Computed values

At the DFT (r2SCAN) level, monoclinic ZnLi2SiO4 in C2/m shows an average distance from the Li site to its 2 nearest neighbors of 1.977 Å.

At the DFT (PBEsol) level, CsCl-type ScAg (biaxial ε_∥ = +0.5%, (001) plane) shows a volume per atom of 19 A^3/atom. In experiments on unstrained ScAg (Pm-3m), the volume is 19.86 Å³/atom (diffraction).

At the vdW-DF3-opt2 level, rhombohedral LiNCO in R-3 shows a conduction-band effective mass of 3.01 m_0.

According to DFT (r2SCAN), W5Al in C2/m has a Debye temperature Θ_D from the average sound velocity of 371.0 K.